First-principles data

[r2SCAN+D4] tetragonal Cd3Se2Br2 [P-4m2]: minimum energy spacing between the highest and second-highest valence bands near the band edge = 0.00 eV, smallest principal effective mass of holes = 0.79 m_0, largest principal effective mass of holes = 3.62 m_0, splitting between the top two valence bands at the VBM = 0.00 eV, mean in-plane effective mass of holes mh* = 0.79 m_0
[r2SCAN+D4] orthorhombic BC2N [Pmm2]: minimum energy spacing between the highest and second-highest valence bands near the band edge = 1.13 eV, smallest principal effective mass of holes = 0.20 m_0, largest principal effective mass of holes = 5.29 m_0, splitting between the top two valence bands at the VBM = 1.17 eV
[r2SCAN+U] jimboite (manganese orthoborate): minimum energy spacing between the highest and second-highest valence bands near the band edge = 0.01 eV, smallest principal effective mass of holes = 4.15 m_0, largest principal effective mass of holes = 24 m_0, splitting between the top two valence bands at the VBM = 0.16 eV, absolute CBM offset between spin channels = 0.00 eV, energy separation between the VBM and the opposite-spin valence band edge = 0.00 eV
[r2SCAN+D4] molybdenite (molybdenum disulphide) [P63/mmc]: minimum energy spacing between the highest and second-highest valence bands near the band edge = 0.52 eV, smallest principal effective mass of holes = 0.72 m_0, largest principal effective mass of holes = 0.88 m_0, splitting between the top two valence bands at the VBM = 1.09 eV, mean in-plane effective mass of holes mh* = 0.72 m_0; vs experimental value: hole mass = 0.8 m_e (2H, in the basal plane, 20 K, ARPES)
[r2SCAN+D4] hexagonal lutetium iodide [P63/mmc]: minimum energy spacing between the highest and second-highest valence bands near the band edge = 0.15 eV, smallest principal effective mass of holes = 0.78 m_0, largest principal effective mass of holes = 8.34 m_0, splitting between the top two valence bands at the VBM = 0.72 eV, limited density-of-states mass mde for electrons = 1.00 m_0
[r2SCAN+D4] orthorhombic aluminum oxyiodide [Pmmn]: minimum energy spacing between the highest and second-highest valence bands near the band edge = 0.00 eV, smallest principal effective mass of holes = 0.24 m_0, largest principal effective mass of holes = 26.65 m_0, splitting between the top two valence bands at the VBM = 0.08 eV, mean in-plane effective mass of holes mh* = 0.41 m_0
[r2SCAN+D4] tetragonal BiOBr [P4/nmm]: minimum energy spacing between the highest and second-highest valence bands near the band edge = 0.08 eV, smallest principal effective mass of holes = 0.92 m_0, largest principal effective mass of holes = 4.27 m_0, splitting between the top two valence bands at the VBM = 0.44 eV, mean in-plane effective mass of holes mh* = 0.92 m_0
[r2SCAN+D4] BiSI [P3m1]: minimum energy spacing between the highest and second-highest valence bands near the band edge = 0.34 eV, smallest principal effective mass of holes = 0.89 m_0, largest principal effective mass of holes = 1.86 m_0, splitting between the top two valence bands at the VBM = 0.50 eV, average in-plane electron effective mass = 1.28 m_0
[r2SCAN+D4] orthorhombic Li3AuS2 [Ibam]: minimum energy spacing between the highest and second-highest valence bands near the band edge = 0.34 eV, smallest principal effective mass of holes = 0.21 m_0, largest principal effective mass of holes = 1.30 m_0, splitting between the top two valence bands at the VBM = 0.42 eV, limited density-of-states mass mde for electrons = 0.62 m_0
[r2SCAN+D4] BiIBr2 [C2/m]: minimum energy spacing between the highest and second-highest valence bands near the band edge = 0.13 eV, smallest principal effective mass of holes = 0.50 m_0, splitting between the top two valence bands at the VBM = 0.18 eV, limited density-of-states mass mde for electrons = 1.01 m_0
[r2SCAN+D4] monoclinic BiZnAsBr2 [Pm]: minimum energy spacing between the highest and second-highest valence bands near the band edge = 0.05 eV, smallest principal effective mass of holes = 0.13 m_0, splitting between the top two valence bands at the VBM = 0.11 eV, mean in-plane effective mass of holes mh* = 0.20 m_0
[r2SCAN+D4] trigonal Cd2SeCl2 [P-3m1]: minimum energy spacing between the highest and second-highest valence bands near the band edge = 0.00 eV, smallest principal effective mass of holes = 0.88 m_0, splitting between the top two valence bands at the VBM = 0.00 eV, average in-plane electron effective mass = 0.27 m_0